Computed values

compound  symmetry  system  theory  remark  result  experimental value
trigonal SnPtS2Se2  P3m1  phosphorus-on-selenium substitution (site 1 of 2), on 1 of 8 sublattice sites  HSE  doubtful  total spin magnetic moment of the cell 1 μB  -
tetragonal LaAlO3  I4/mcm  (1 0 0) surface, t_film = 5.4 Å  DFT-LDA  doubtful: it includes the strain energy of another functional's geometry  γ_surf 1.48 J m-2  -
trigonal ordered ZnS0.5Te0.5  P3m1  bismuth-on-tellurium substitution (site 2 of 2), on 1 of 8 sublattice sites  GGA-PBEsol  -  lattice parameter along the a axis 4.030 Å; lattice constant c 13.38 Å; average distance from the impurity site to the 4 nearest atoms 2.611 Å; ΔV_atom/V_atom 0.137 %  -
spinel Sn3N4  Fd-3m  neutral Sn vacancy (4-fold site), 28-atom cell  r²SCAN  -  theoretical largest gap near EF 0.395 eV; theoretical energy gap between occupied and unoccupied states 0.000 eV  undoped Sn3N4 (Fd-3m): band gap = 1.6 eV (powder, soft X-ray absorption and emission spectroscopy)
monoclinic Sn3Ge3SeS2Te3  Cm  -  PET-OMAD-S (machine-learned potential)  -  cell volume per atom 25.6 Å³/atom  -
monoclinic Hf2ZrTiS8  P2/m  neutral missing hafnium atom (site 2 of 2), 24-site supercell  PBE+D3(BJ)  -  average nearest-neighbor outward relaxation at the defect site -0.023 Å; maximum atomic displacement in the host lattice 0.045 Å  -
trigonal Sc2Ge2S5  P-3m1  -  DFT-LDA  -  average electron effective mass 0.35 m_e  -
trigonal NbMoCN  P3m1  neutral nitrogen on the carbon site, 36-site supercell  GGA-PBE  -  average nearest-neighbor outward relaxation at the defect site 0.009 Å; maximum atomic displacement in the host lattice 0.015 Å  -
monoclinic Y2AlSi2  C2/m  zinc-on-silicon substitution, on 1 of 14 sublattice sites  r²SCAN  -  lattice parameter along the a axis 7.008 Å; cell length b 8.785 Å; lattice constant c 4.087 Å; average distance from the impurity site to the 3 nearest atoms 2.531 Å; ΔV_atom/V_atom 0.383 %  -
monoclinic ordered WS1.5Se0.5  Cm  atomically thin sheet, layer number N = 1  PBE+D3(BJ)  -  cleavage energy 0.56 J m-2  -
collapsed tetragonal CaFe2As2  -  (1 0 1) surface, t_film = 7.3 Å  GGA-PBEsol  doubtful  γ_surf 1.65 J m-2  -
trigonal Mg2CdAg3  P-3m1  -  optB88-vdW  doubtful: it includes the strain energy of another functional's geometry  enthalpy of mixing ΔH_mix from the Pm-3m end members MgAg and CdAg -13.39 meV/atom  -
hexagonal Na2Be3S4  P-6m2  neutral missing sulfur atom (3-fold site), 27-site supercell  GGA-PBEsol  -  average nearest-neighbor outward relaxation at the defect site -0.238 Å; maximum atomic displacement in the host lattice 0.238 Å  -
Cd2SbPS6  -  neutral missing cadmium atom in a sheet, 30-site supercell  GGA-PBEsol  doubtful  work function Φ 6.33 eV  -
monoclinic W2Mo2S7Se  Cm  phosphorus-on-sulfur substitution (site 4 of 7), on 1 of 14 sublattice sites  r²SCAN  doubtful: it includes the strain energy of another functional's geometry  substitutional energy 1.89 eV  -
rock-salt LiBr  -  sulfur-on-bromine substitution, on 1 of 16 sublattice sites  GGA-PBE  doubtful: it includes the strain energy of another functional's geometry  substitutional energy 2.86 eV  -